Calculated properties

According to HSE06, TiO2 (I4/m) (on the lattice of GeO2) has a computed bandgap of 4.29 eV. In the lab, unstrained TiO2 (phase not stated) shows a band gap of 3.2 eV.
According to HSE06, BaMg2Cu2 (I4/mmm) (+0.75% uniaxial strain along [001]) has a computed bandgap of 0.00 eV.
At the LDA level, NaBrF2 (P63/mmc) (-1% uniaxial strain along [0001]) shows a computed bandgap of 1.39 eV.
At the TPSS level, intermetallic NiAu₂CuSn₂ (Immm) (pressure: 4 GPa) shows a computed bandgap of 0.00 eV.
According to HSE06, intermetallic BaScPd₂Ga₂ (P3̄m1) has a computed bandgap of 0.00 eV.
At the PBEsol level, manganese cobalt germanide (Mn₂CoGe) (F4̄3m) (sheared by +1.5% between the [110] and [001] axes) (remark: doubtful) shows a computed bandgap of 0.00 eV.
At the GW (G₀W₀@PBE) level, rubidium tribromide (RbBr₃) (P1̄) shows a computed bandgap of 3.92 eV.
According to RS-DDH, BrHSTl₂ (P2₁/m) (ε = +2% along [100], all other strain components zero) has a computed bandgap of 2.75 eV.
At the PBEsol level, intermetallic WCuAl (Imma) shows a computed bandgap of 0.00 eV.
At the HSE06 level, half-Heusler AlGeLi shows a computed bandgap of 0.42 eV.
At the PBE0 level, zinc-blende gallium(III) antimonide (sheared by +1.2% between the [001] and [110] axes) shows a computed bandgap of 1.41 eV. Measurements on unstrained GaSb (zinc-blende, F-43m) find a band gap of 0.68 eV (direct).
According to HSE06, osmium diphosphide (OsP₂) (Pnnm) (lattice fixed to that of OsAs₂) has a computed bandgap of 1.23 eV. Experiment gives unstrained OsP2 (Pnnm) a band gap of 1.2 eV (powder, 300 K, optical reflectance).